Simulation summary

At the PBE+U level, Fe3AsO4F3 (R3) shows a cell volume per atom of 17.5 A^3/atom.
According to PET-OMat-S (machine-learned potential), ilmenite-type manganese metagermanate (R-3) (+2% strain applied along the [0001] axis) has a cell volume per atom of 11.1 A^3/atom. Experimentally, unstrained MnGeO3 (Pbca) has a volume of 12.07 Å³/atom (diffraction).
At the PET-OMAD-S+D3(BJ) (machine-learned potential) level, NaI (Fm-3m) shows a cell volume per atom of 30.5 A^3/atom. In experiments on it, the volume is 33.90 Å³/atom (diffraction).
According to DFT (LDA), Ga<sub>2</sub>SeTe<sub>2</sub> (R-3m) has a cell volume per atom of 23.3 A^3/atom.
According to PET-OMat-S (machine-learned potential), PdInSi (I4mm) has a cell volume per atom of 18.3 A^3/atom.
According to PET-OMat-S (machine-learned potential), Na4HgP2 (R-3m) has a cell volume per atom of 26.7 A^3/atom. Experimentally, it has a volume of 26.32 Å³/atom (diffraction).
At the revPBE+D3(BJ) level, Al3P2As (P3m1) (+0.8% biaxial strain in the (0001) plane) shows a cell volume per atom of 20.8 A^3/atom.
According to BLYP, FeIrNi (Imm2) (remark: not the ground state; doubtful) has a cell volume per atom of 12.4 A^3/atom.
At the MACE-MPA-0+D3(BJ) (machine-learned potential) level, AgO<sub>4</sub>I (I-42m) ((001)-plane biaxial strain: -0.5%) (remark: doubtful: it relaxed to a cell whose proportions differ from the given one's by over 8%) shows a cell volume per atom of 16.6 A^3/atom. In the lab, unstrained AgO4I (I41/a) shows a volume of 14.51 Å³/atom (diffraction).
According to PET-MAD-S 1.6 (machine-learned potential), Sc<sub>6</sub>CoTe<sub>2</sub> (P-62m) (-1% strain applied along the [0001] axis) has a cell volume per atom of 21.5 A^3/atom.
At the DFT-PBEsol level, Li4GeO4 (Cmcm) shows a cell volume per atom of 9.6 A^3/atom. In experiments on it, the volume is 9.60 Å³/atom (diffraction).
At the DFT-PBEsol level, Ba<sub>2</sub>PbNb<sub>3</sub>O<sub>9</sub> (P4/mmm) shows a cell volume per atom of 13.4 A^3/atom.
According to DFT-PBE, DyNi2B2 (C2/c) has a cell volume per atom of 12.1 A^3/atom.
At the CHGNet 0.3.0 (machine-learned potential) level, ordered In<sub>0.2</sub>Al<sub>0.2</sub>Ga<sub>0.6</sub>Sb (Pm) shows a cell volume per atom of 31.2 A^3/atom.
At the SevenNet-0 (machine-learned potential) level, ordered CuAl<sub>0.5</sub>Ga<sub>0.5</sub>O<sub>2</sub> (Imm2) shows a cell volume per atom of 10.8 A^3/atom.
According to PBE+D3, SnSi<sub>5</sub>C<sub>6</sub> (P3m1) ((0001)-plane biaxial strain: -2.4%) has a cell volume per atom of 10.8 A^3/atom.
At the PET-OMAD-S+D3(BJ) (machine-learned potential) level, Be<sub>2</sub>YN<sub>2</sub>Cl (P-6m2) shows a cell volume per atom of 11.2 A^3/atom.
According to PET-MAD-S 1.6 (machine-learned potential), Ba<sub>3</sub>ZrTi<sub>2</sub>O<sub>9</sub> (Cmm2) ((100)-plane biaxial strain: +0.8%) has a cell volume per atom of 13.8 A^3/atom.
At the DFT-PBEsol level, layered perovskite strontium pyroniobate (Cmc2<sub>1</sub>) ((100)-plane biaxial strain: -1%) shows a cell volume per atom of 13.5 A^3/atom. In the lab, unstrained Sr2Nb2O7 (Cmc21) shows a volume of 13.58 Å³/atom (diffraction).
According to DFT-PBE, HfMoTiN<sub>3</sub> (Imm2) has a cell volume per atom of 10.6 A^3/atom.
At the DFT-PBEsol level, ScInGa<sub>2</sub>O<sub>6</sub> (R3) shows a cell volume per atom of 10.8 A^3/atom.
At the MACE-MPA-0 (machine-learned potential) level, ordered Ge<sub>1.5</sub>Si<sub>1.5</sub>N<sub>4</sub> (P-6) (P = 5 GPa) shows a cell volume per atom of 11.3 A^3/atom.
According to SevenNet-0 (machine-learned potential), Ti2N2O (Cmc21) has a cell volume per atom of 16.5 A^3/atom.
At the PET-OMAD-S+D3(BJ) (machine-learned potential) level, OsGe (P2<sub>1</sub>3) ((111)-plane biaxial strain: -0.8%) shows a cell volume per atom of 13.9 A^3/atom.
According to DFT-PBE, ordered CuIn<sub>0.25</sub>Ga<sub>0.75</sub>O<sub>2</sub> (P-3m1) ((0001)-plane biaxial strain: -1.5%) has a cell volume per atom of 11.9 A^3/atom.
According to DFT-r2SCAN, MoTaSi<sub>2</sub> (Pmm2) (P = 2.5 GPa) has a cell volume per atom of 14.7 A^3/atom.
According to DFT-r2SCAN, TaVN<sub>2</sub> (P-6) (+0.75% strain applied along the [1-100] axis) has a cell volume per atom of 10.4 A^3/atom.
At the CHGNet 0.3.0 (machine-learned potential) level, SnPbO<sub>3</sub> (Amm2) ((001)-plane biaxial strain: -3.6%) shows a cell volume per atom of 13.9 A^3/atom. As measured, unstrained SnPbO3 (Fd-3m) has a volume of 15.39 Å³/atom (diffraction).
According to DFT-PBE, VSi (Cmmm) has a cell volume per atom of 13.1 A^3/atom.
According to LAK, Nb (Im-3m) has a cell volume per atom of 19.3 A^3/atom. In experiments on it, the volume is 17.98 Å³/atom (diffraction).
According to CHGNet 0.3.0 (machine-learned potential), ordered InP<sub>0.5</sub>Sb<sub>0.5</sub> (R3m) (+1.5% strain applied along the [0001] axis) has a cell volume per atom of 30.6 A^3/atom.
According to DFT (LDA), ordered ZnSe<sub>0.4</sub>Te<sub>0.6</sub> (I-4m2) (+1.5% strain applied along the [001] axis) has a cell volume per atom of 25.6 A^3/atom.